formula & symmetry & system & lab value & theory & remark & result \\
\hline
Be2RuPt & P4/mmm & at 4 GPa & - & DFT (PBE) & - & DOS near EF (about ±0.2 eV) 0.580 states/eV per atom; mean Fermi velocity ⟨vF⟩ 5.046 10⁵ m/s \\
FePtPdNi & Pmmm & - & - & optB86b-vdW & - & DOS near EF (about ±0.2 eV) 0.912 states/eV per atom; mean Fermi velocity ⟨vF⟩ 2.878 10⁵ m/s; spin polarisation near the Fermi level -59.60 %; maximum site-projected spin moment 3.118 Bohr magnetons \\
MoN & P6₃/mmc & +0.8% uniaxial strain along [0001] & - & DFT (PBEsol) & doubtful: the average over energy may be far from the value at the Fermi level itself, and can even change the other way & DOS near EF (about ±0.2 eV) 0.379 states/eV per atom \\
Ru₃Ir & Imm2 & -1.6% biaxial strain in the (100) plane & - & DFT (PBEsol) & - & DOS near EF (about ±0.2 eV) 0.756 states/eV per atom; mean Fermi velocity ⟨vF⟩ 6.268 10⁵ m/s; strain energy 17.05 meV atom⁻¹; mean in-plane stress (negative in compression) -12.78 GPa \\
ZrNiSi₂ & Pmn2₁ & -1.5% biaxial strain in the (010) plane, other dimensions held & - & DFT (PBE) & - & DOS near EF (about ±0.2 eV) 0.292 states/eV per atom; strain energy 7.490 meV atom⁻¹; mean in-plane stress (negative in compression) -5.758 GPa \\
Ag3In3SnSb & Pmm2 & +2.4% uniaxial strain along [010] & - & r2SCAN meta-GGA & - & DOS near EF (about ±0.2 eV) 0.357 states/eV per atom \\
CuPt-ordered Ga₂AsSb & R3m & - & - & rSCAN & doubtful & DOS near EF (about ±0.2 eV) 0.016 states/eV per atom \\
In₂SbBi & P4mm & +1.5% uniaxial strain along [100] & - & PBE+D3(BJ) & - & DOS near EF (about ±0.2 eV) 0.286 states/eV per atom; mean Fermi velocity ⟨vF⟩ 6.410 10⁵ m/s; strain energy 1.031 meV atom⁻¹; uniaxial tensile stress (negative in compression) 0.783 GPa \\
δ-AuSn & P6₃/mmc & -1% uniaxial strain along [1-100] & - & PW91 & - & DOS near EF (about ±0.2 eV) 0.338 states/eV per atom; mean Fermi velocity ⟨vF⟩ 11.20 10⁵ m/s \\
NiAl7 & I4/mmm & +3.6% biaxial strain in the (001) plane & - & DFT (PBEsol) & - & DOS near EF (about ±0.2 eV) 0.342 states/eV per atom; mean in-plane stress (negative in compression) 6.661 GPa \\
BaSrRu₂O₆ & P4/mmm & - & - & DFT (PBEsol) & doubtful & DOS near EF (about ±0.2 eV) 0.519 states/eV per atom; maximum site-projected spin moment 1.160 Bohr magnetons \\
Al & I4₁/amd & - & Al (Fm-3m): plasma energy 14.8 eV, plasma energy 15.1 eV (Drude plasma energy), product of resistivity and mean free path 7.6 10⁻¹⁶ Ω m² (single crystal, by Fuchs' model, residual resistivity against thickness) & optB88-vdW & - & DOS near EF (about ±0.2 eV) 0.504 states/eV per atom; mean Fermi velocity ⟨vF⟩ 13.46 10⁵ m/s; Drude ħω_p (rms average over x, y and z) 12.22 eV; ab-plane unscreened plasma frequency 11.80 eV; unscreened plasma frequency along c 13.04 eV; directionally averaged resistivity–mean free path product 4.872 10⁻¹⁶ Ω m² \\
HfZrC₂ & P4/mmm & - & - & DFT (PBE) & - & DOS near EF (about ±0.2 eV) 0.141 states/eV per atom \\
Sr₂HfNbO₆ & P4/mmm & - & - & rSCAN & - & DOS near EF (about ±0.2 eV) 0.271 states/eV per atom \\
Ti₂ZrMoC₄ & P2/m & - & - & DFT (PBE) & - & DOS near EF (about ±0.2 eV) 0.388 states/eV per atom \\
Ba₂PbSnO₆ & P4/mmm & - & - & r2SCAN meta-GGA & doubtful & DOS near EF (about ±0.2 eV) 0.026 states/eV per atom \\